Computed values

[r2SCAN+D3(BJ)] LaCuMo2O6 in P4/mmm: density of states within about 0.2 eV of the Fermi level = 0.390 states/eV per atom
[r²SCAN] WMo5 in C2/m, +3% biaxial strain parallel to (100): lattice constant a = 9.377 Å, lattice constant b = 4.603 Å, lattice constant c = 5.631 Å, density = 11.27 g/cm³, mean distance to the nearest neighbour = 2.675 Å, shortest distance from W to its first shell of neighbours = 2.683 Å
[vdW-DF-cx] RbAu3Se2 in P-3m1 (remark: doubtful: it relaxed to a cell whose proportions differ from the given one's by over 8%): volume = 27.1 Å³/atom; vs measured: volume 28.17 Å³/atom (diffraction)
[LDA] NiSn3P4 in I-42m, at 4 GPa: theoretical band gap = 0.00 eV
[GGA-PBEsol] MoGeSi in I4mm, +1.5% biaxial strain in the (001) plane: volume = 14.4 Å³/atom
[LDA] hexagonal diamond silicon in P63/mmc, under biaxial strain of +1% in the (10-10) plane, other dimensions fixed (remark: without LO-TO splitting): top optical phonon = 506 cm-1; vs measured: unstrained Si (4-layer polytype, P63/mmc): highest zone-centre phonon 516 cm⁻¹ (powder, Raman at room temperature)
[LDA] V3PdCu3Mg in P4mm, -1.2% biaxial strain in the (001) plane (remark: doubtful: the average over energy may be far from the value at the Fermi level itself, and can even change the other way): density of states within about 0.2 eV of the Fermi level = 0.622 states/eV per atom
[PBE+D3(BJ)] 1T-niobium ditelluride in P-3m1, under biaxial strain of +3% in the (0001) plane, other dimensions fixed: mean distance to the nearest neighbour = 2.813 Å, shortest distance from Nb to its first shell of neighbours = 2.813 Å, longest distance from Nb to its first shell of neighbours = 2.813 Å
[LDA] Hf2Ru2VN5 in I4/mmm: spin polarisation near the Fermi level = 21.31 %, largest spin moment on one atom = 0.517 μB
[HSE] GaAlO3 in R3c: theoretical band gap = 5.45 eV; vs measured: GaAlO3 (alloy, R-3c): band gap 6.45 eV (film, XPS energy-loss onset)
[GGA-PBEsol] Ag3Cu3Sn2 in Pmm2: energy of formation = 0.03 eV/atom
[HSE06@PBE] OII-hafnia, -2.25% biaxial strain parallel to (100): theoretical smallest direct gap = 4.878 eV; vs measured: unstrained HfO2 (monoclinic, P21/c): smallest direct gap 5.61 eV (powder, 300 K, diffuse reflectance)